C6H12N6O8Pt (P21/c): calculated and measured properties

Volume
- experiment: 9.73 Å³/atom (296 K, diffraction)
- calculated, r2SCAN+rVV10: 8.98 Å³/atom